Computed values

At the DFT-LDA level, Rb2NbSeI2Br3 (space group Fmm2) shows a volume per atom of 31.7 A^3/atom.

At the DFT-LDA level, MgCdSi2P4 (space group I-4) shows a volume per atom of 20.3 A^3/atom.

At the HSE06 hybrid DFT level, LiHSe (space group Ama2) shows a volume per atom of 18.4 A^3/atom.

According to DFT-LDA, Ta2MoSi (space group P42/mmc) has an electronic density of states near the Fermi level (within about 0.2 eV) of 0.469 states/eV per atom.

According to GGA-PBEsol, BaSrPdSi (space group R3m) has an incompressibility of 20 GPa.

According to RS-DDH, zirconium dioxide (space group C2/m) (constrained to the TiO2 lattice) has a computed Eg^dir of 6.301 eV. In experiments on unstrained ZrO2 (monoclinic, P21/c), the smallest direct gap is 5.3 eV (electron energy loss spectroscopy).

At the r2SCAN meta-GGA level, FePtNi (space group I4mm) (remark: without LO-TO splitting) shows an ω_max(Γ) of 273 cm-1.

According to DFT-LDA, YWN3 (space group R3c) ([11-20] axis strained uniaxially by -3%) has a computed Eg^dir of 1.527 eV.

According to GGA-PBEsol, SrMgAg2Si2 (space group P-3m1) has an incompressibility of 69 GPa.

According to GGA-PBEsol, HfZrWC2 (space group R3m) has an elastic modulus C33 of 435.1 GPa, an elastic modulus C44 of 130.7 GPa, an isotropic Poisson ratio (VRH) of 0.268, a vL (polycrystal) of 5.822 km/s, a vt (polycrystal) of 3.279 km/s and an elastic Debye temperature θD of 456.8 K.

At the r2SCAN meta-GGA level, GaIn4As3P2 (space group R3m) (at 1 GPa) shows a volume change of -1.515 %.

At the GGA-PBEsol level, Cu2CdSnSTe3 (space group Cm) (P = 1.5 GPa) shows a lowest optical phonon frequency at Γ (imaginary shown as negative) of 41.17 cm-1.